First-principles data

Formula	Symmetry	System	Functional	Result	lab value
HfTiGa4	I-4m2	-	DFT-r2SCAN	density ρ 8.58 g/cm³; energy above the convex hull of competing phases 6 meV/atom; atomization energy per atom 4.22 eV/atom; N(EF) 0.29 per eV per atom	-
Co5Al4P2	No. 164	-	DFT-r2SCAN	average volume per atom 12 Å^3/atom	-
Bi23CmSe30S6	No. 8	-	r2SCAN+rVV10	density ρ 7.08 g/cm³; energy above the convex hull of competing phases 95 meV/atom; atomization energy per atom 3.13 eV/atom	-
ScHf7TiN11	Cm	-	DFT-PBEsol	net magnetization 0.0 μB/atom	-
KTaMoO6	No. 3	-	DFT-HSE06	calculated band-gap energy 3.3 eV	-
Co2Ni3	P4132	-	DFT-r2SCAN	enthalpy of formation 0.1 eV/atom	-
CaZr12C8O8	No. 166	-	DFT-r2SCAN	enthalpy of formation -2.1 eV/atom	-
ScFeB2	No. 62	(201) face	DFT-r2SCAN	γ_surf 2.6 J m-2	-
Ba2LuNbO6	Fm-3m	-	DFT-HSE06	calculated band-gap energy 4.6 eV	-
LaHf2NbN4	No. 11	-	DFT-r2SCAN	area-averaged γ of the equilibrium crystal shape (ECS) 1.34 J m-2; percentage area of the main crystallographic form in the equilibrium habit 56 %; flatness of the Wulff polyhedron 1.05; elongation of the Wulff shape 1.03; sphericity Ψ of the equilibrium particle shape 0.84; energy of formation for a particle 5 nanometres in size -1.514 eV/atom	-
Zr3Sn	No. 123	spin-paired calculation	DFT-r2SCAN	average volume per atom 23 Å^3/atom	Zr3Sn (Pm-3n): volume 22.31 Å³/atom (diffraction)
Ba2Pb2As2O	R-3m	-	vdW-DF3-opt2	exfoliation energy 24.1 meV/Å^2; isolated-layer ionization energy IE (work function if metallic) 4.50 eV; isolated-layer net areal moment density m/A 0 μB per nm²; calculated offset of the lowest direct gap above the band gap Eg in a free-standing single layer 0.00 eV; calculated Eg(monolayer) − Eg(bulk) 0.74 eV	-